{"formula": "In4Ga3P3As4", "sg": "R3m", "case": "external pressure of 1.5 GPa", "xc": "DFT (PBEsol)", "atomic volume [Å³/atom]": 24.1}
{"formula": "Mn23C6", "sg": "Fm-3m", "case": "external pressure of 1.5 GPa", "measured": "Mn23C6 (Fm-3m) at ambient pressure: volume 10.25 Å³/atom (298 K, diffraction)", "xc": "CHGNet 0.3.0 (machine-learned potential)", "atomic volume [Å³/atom]": 9.7}
{"formula": "In3GaNAs3", "sg": "R3m", "case": "external pressure of 4 GPa", "xc": "PET-OMat-S (machine-learned potential)", "atomic volume [Å³/atom]": 23.5}
{"formula": "TiTa5Ge3", "sg": "R3", "case": "-0.8% isotropic strain within the (0001) plane", "xc": "HISS", "atomic volume [Å³/atom]": 17.6}
{"formula": "Ni3AuCu2Bi2", "sg": "Amm2", "xc": "DFT (PBEsol)", "atomic volume [Å³/atom]": 15.5}
{"formula": "TaHf7N4", "sg": "P3m1", "case": "-1.6% biaxial strain in the (0001) plane", "xc": "DFT (PBEsol)", "atomic volume [Å³/atom]": 14.6}
{"formula": "PtPdGeSi", "sg": "Pm", "case": "+2% [001] uniaxial strain", "xc": "SevenNet-l3i5 (machine-learned potential)", "atomic volume [Å³/atom]": 16.1}
{"formula": "CSe2", "sg": "R-3c", "case": "at 1 GPa", "xc": "rVV10", "atomic volume [Å³/atom]": 26.1}